Calculated properties

Task: estimate the HSE06@PBE result for Ga5AlP3As3 (Pmm2) (+1% uniaxial strain along [001]).
Answer: calculated band gap 2.0 eV

Q: What does HSE06 give for Ga2BiAlO6 (Cm)?
A: The calculated band gap is 3.2 eV.

Task: estimate the PBEsol result for CsInHf2Se6 (Amm2) (at 4 GPa).
Answer: calculated band gap 0.0 eV

Q: What does LAK give for Ge3Sn2C3 (P3m1)?
A: The calculated band gap is 0.0 eV.

Task: estimate the AM05 result for Cd2PCl (R-3m).
Answer: calculated band gap 0.0 eV

Q: What does HSE06@PBE give for GaPO4 (gallium orthophosphate) (I-4)?
A: The calculated band gap is 6.5 eV.
In experiments on GaPO4 (P3121), the band gap is 7.1 eV.

Q: What does PBEsol give for CuMnO2 (C2/m) (+1.8% shear strain between [001] and [010]) (remark: not the ground state)?
A: The calculated band gap is 0.0 eV.

Q: What does PBE give for ordered Ge1.5Si1.5N4 (P-6) (+1% uniaxial strain along [0001], other dimensions held)?
A: The calculated band gap is 3.2 eV.

Task: estimate the PBE0 result for Cu6SnMoS8 (Pm) (+1% biaxial strain in the (001) plane).
Answer: calculated band gap 1.3 eV

Task: estimate the GW (G0W0@PBE) result for CaMg2As2 (P-3m1) (+1.6% biaxial strain in the (0001) plane, other dimensions held).
Answer: calculated band gap 1.9 eV

Task: estimate the WC result for LiNbO3 (C2/m) (+1% biaxial strain in the (001) plane).
Answer: calculated band gap 3.5 eV
Measurements on unstrained LiNbO3 (R3c) find a band gap of 4.0 eV (approximate value).

Task: estimate the PBEsol result for HgCdSnSe2S2 (C2) (on the lattice of HgZnSnSe2S2).
Answer: calculated band gap 0.6 eV